BaBr2Na4S2 (space group P4/mmm, tetragonal) | GGA-PBEsol | ρ: 2.688 g/cm3 | nearest-neighbor distance averaged over all atoms: 2.812 angstrom | lattice parameter a: 4.938 angstrom | c lattice constant: 11.48 angstrom | Br-site bond distance averaged over the first neighbor shell: 3.230 angstrom
ZB gallium arsenide, biaxially strained by +1.5% in the (001) plane | GGA-PBEsol | ρ: 5.212 g/cm3 | nearest-neighbor distance averaged over all atoms: 2.465 angstrom | minimum first-shell distance around As: 2.465 angstrom | longest As bond length in the first coordination shell: 2.465 angstrom | relative change in the (001) interplanar spacing: -1.360 % [measured: unstrained GaAs (cubic, F-43m): density = 5.32 g/cm³ (298 K)]
InBSH4 (space group F-43m) | GGA-PBEsol | ρ: 3.956 g/cm3 | nearest-neighbor distance averaged over all atoms: 1.655 angstrom | lattice parameter a: 6.476 angstrom | H-site bond distance averaged over the first neighbor shell: 1.241 angstrom
B1 aluminum arsenide | LDA | ρ: 4.752 g/cm3 | nearest-neighbor distance averaged over all atoms: 2.611 angstrom | lattice parameter a: 5.222 angstrom | shortest interatomic distance involving Al: 2.611 angstrom [measured: AlAs (F-43m): density = 3.729 g/cm³ (300 K)]
MoReTe4 (space group P-6m2) | rVV10 | ρ: 8.175 g/cm3 | nearest-neighbor distance averaged over all atoms: 2.753 angstrom | lattice parameter a: 3.662 angstrom | c lattice constant: 13.86 angstrom | average nearest-neighbor distance at the 3-coordinate Te site: 2.753 angstrom
CoMnPd (space group P-3m1, trigonal) | GGA-PBEsol (remark: not the ground state) | ρ: 9.785 g/cm3 | nearest-neighbor distance averaged over all atoms: 2.506 angstrom | lattice parameter a: 2.654 angstrom | c lattice constant: 12.25 angstrom | average nearest-neighbor distance at the 12-coordinate Mn site: 2.580 angstrom
chalcopyrite zinc tin phosphide (space group I-42d, tetragonal) | r²SCAN | ρ: 4.526 g/cm3 | nearest-neighbor distance averaged over all atoms: 2.414 angstrom | lattice parameter a: 5.647 angstrom | c lattice constant: 11.32 angstrom | average nearest-neighbor distance at the 4-coordinate P site: 2.449 angstrom [measured: density = 4.53 g/cm³ (chalcopyrite, from lattice constants), a = 5.65, c = 11.3 Å]
Al2Pt (space group P4/mmm, tetragonal) | r²SCAN | ρ: 7.903 g/cm3 | nearest-neighbor distance averaged over all atoms: 2.571 angstrom | lattice parameter a: 4.178 angstrom | c lattice constant: 2.997 angstrom | average nearest-neighbor distance at the 8-coordinate Pt site: 2.571 angstrom [measured: Al2Pt (Fm-3m): density = 7.963 g/cm³ (X-ray)]
MgO2Sn (space group Aem2, orthorhombic) | rev-vdW-DF2 | ρ: 5.445 g/cm3 | nearest-neighbor distance averaged over all atoms: 2.063 angstrom | lattice parameter a: 10.41 angstrom | cell length b: 4.526 angstrom | c lattice constant: 4.533 angstrom | average nearest-neighbor distance at the 2-coordinate Mg site: 2.000 angstrom
Cu2CoSn (space group Fm-3m) | r²SCAN | ρ: 9.266 g/cm3
Hf3Se8Si (space group C2/m, monoclinic) | GGA-PBEsol | ρ: 7.104 g/cm3 | nearest-neighbor distance averaged over all atoms: 2.547 angstrom | lattice parameter a: 11.64 angstrom | cell length b: 7.492 angstrom | c lattice constant: 6.410 angstrom | angle between the a and c axes of the conventional cell: 91.16 °
cadmium germanium nitride (space group P2_1/c, monoclinic) | GGA-PBE | ρ: 6.122 g/cm3 | nearest-neighbor distance averaged over all atoms: 1.969 angstrom | lattice parameter a: 5.914 angstrom | cell length b: 6.857 angstrom | c lattice constant: 5.714 angstrom | angle between the a and c axes of the conventional cell: 93.88 °
Mo2N3Ti (space group P6_3/mmc, hexagonal) | GGA-PBE | ρ: 7.851 g/cm3 | nearest-neighbor distance averaged over all atoms: 2.157 angstrom | lattice parameter a: 2.859 angstrom | c lattice constant: 16.84 angstrom
L10 FeNi (space group P4/mmm) | GGA-PBEsol | ρ: 8.850 g/cm3 | nearest-neighbor distance averaged over all atoms: 2.467 angstrom | lattice parameter a: 2.467 angstrom | c lattice constant: 3.530 angstrom | average nearest-neighbor distance at the 12-coordinate Ni site: 2.477 angstrom [measured: a = 2.533, c = 3.582 Å (tetrataenite, tetraauricupride type, primitive tetragonal cell, Z=1); FeNi (tetrataenite, P4/mmm): density = 8.28 g/cm³]
CaO9Pb2Sn3 (space group P4mm, tetragonal) | GGA-PBEsol | ρ: 7.773 g/cm3 | nearest-neighbor distance averaged over all atoms: 2.126 angstrom | lattice parameter a: 4.057 angstrom | c lattice constant: 12.39 angstrom | average nearest-neighbor distance at the 5-coordinate Sn site: 2.036 angstrom
nickel cobalt sulfide (space group Fd-3m, cubic), +3% uniaxial deformation along [001] | GGA-PBEsol | ρ: 5.142 g/cm3 | nearest-neighbor distance averaged over all atoms: 2.169 angstrom | minimum first-shell distance around Co: 2.218 angstrom | longest Co bond length in the first coordination shell: 2.244 angstrom | mean ε_trans: -0.858 %
KLaNbO6Ti (space group F-43m, cubic) | GGA-PBEsol | ρ: 5.605 g/cm3 | nearest-neighbor distance averaged over all atoms: 2.128 angstrom | lattice parameter a: 7.892 angstrom | average nearest-neighbor distance at the 6-coordinate Ti site: 1.958 angstrom
O6Pb4Pt (space group R-3c, rhombohedral) | GGA-PBEsol | ρ: 10.41 g/cm3 | nearest-neighbor distance averaged over all atoms: 2.175 angstrom | lattice parameter a: 9.972 angstrom | c lattice constant: 12.45 angstrom | Pb-site bond distance averaged over the first neighbor shell: 2.702 angstrom
Bi2K (space group Fd-3m, cubic), biaxially strained by +2.4% in the (001) plane | r²SCAN (remark: doubtful: the k-mesh, or the interpolation on it, may be too coarse) | ρ: 6.928 g/cm3 | nearest-neighbor distance averaged over all atoms: 3.518 angstrom | minimum first-shell distance around K: 3.852 angstrom | longest K bond length in the first coordination shell: 4.147 angstrom | relative change in the (001) interplanar spacing: -3.778 %
AlSe2Tl (space group I4/mcm, tetragonal) | LDA | ρ: 6.688 g/cm3 | nearest-neighbor distance averaged over all atoms: 2.585 angstrom | lattice parameter a: 7.862 angstrom | c lattice constant: 6.254 angstrom | average nearest-neighbor distance at the 4-coordinate Al site: 2.405 angstrom [measured: a = 8.131, c = 6.325 Å]
Al3InP4 (space group P-43m, cubic) | GGA-PBE | ρ: 3.004 g/cm3 | nearest-neighbor distance averaged over all atoms: 2.414 angstrom | lattice parameter a: 5.612 angstrom | average nearest-neighbor distance at the 4-coordinate P site: 2.432 angstrom
trinickel silicide (space group Pm-3m, cubic), biaxially strained by -1% in the (001) plane | GGA-PBEsol | ρ: 8.259 g/cm3 | nearest-neighbor distance averaged over all atoms: 2.423 angstrom | minimum first-shell distance around Ni: 2.423 angstrom | longest Ni bond length in the first coordination shell: 2.448 angstrom | relative change in the (001) interplanar spacing: 1.030 % [measured: unstrained Ni3Si (Pm-3m): density = 7.91 g/cm³ (X-ray)]
Mg3SeTe2 (space group Imm2, orthorhombic) | GGA-PBEsol | ρ: 3.659 g/cm3 | nearest-neighbor distance averaged over all atoms: 2.648 angstrom | lattice parameter a: 4.435 angstrom | cell length b: 13.32 angstrom | c lattice constant: 6.253 angstrom | average nearest-neighbor distance at the 4-coordinate Mg site: 2.718 angstrom
Al2Cd2InO8Sc (space group Pm, monoclinic), pressure: 12 GPa | GGA-PBE | ρ: 6.055 g/cm3 | nearest-neighbor distance averaged over all atoms: 1.970 angstrom | minimum first-shell distance around Al: 1.790 angstrom | longest Al bond length in the first coordination shell: 1.905 angstrom | volume change: -10.52 %
GeSi (space group Imm2, orthorhombic) | LDA | ρ: 4.003 g/cm3 | nearest-neighbor distance averaged over all atoms: 2.373 angstrom | lattice parameter a: 3.900 angstrom | cell length b: 3.903 angstrom | c lattice constant: 16.47 angstrom | average nearest-neighbor distance at the 4-coordinate Ge site: 2.396 angstrom
C2SiZr (space group P3m1, trigonal) | GGA-PBE | ρ: 4.426 g/cm3 | nearest-neighbor distance averaged over all atoms: 2.005 angstrom | lattice parameter a: 3.323 angstrom | c lattice constant: 16.88 angstrom | average nearest-neighbor distance at the 4-coordinate Zr site: 2.150 angstrom
Co6Ge3Si3Ti (space group P6mm, hexagonal) | GGA-PBEsol | ρ: 7.530 g/cm3 | nearest-neighbor distance averaged over all atoms: 2.357 angstrom | lattice parameter a: 4.881 angstrom | c lattice constant: 7.519 angstrom | average nearest-neighbor distance at the 20-coordinate Ti site: 2.965 angstrom
ZrSnGe3SiN8 (space group Pm) | GGA-PBE | ρ: 4.894 g/cm3 | nearest-neighbor distance averaged over all atoms: 1.852 angstrom | lattice parameter a: 8.202 angstrom | cell length b: 3.196 angstrom | c lattice constant: 8.254 angstrom | angle between the a and c axes of the conventional cell: 117.0 °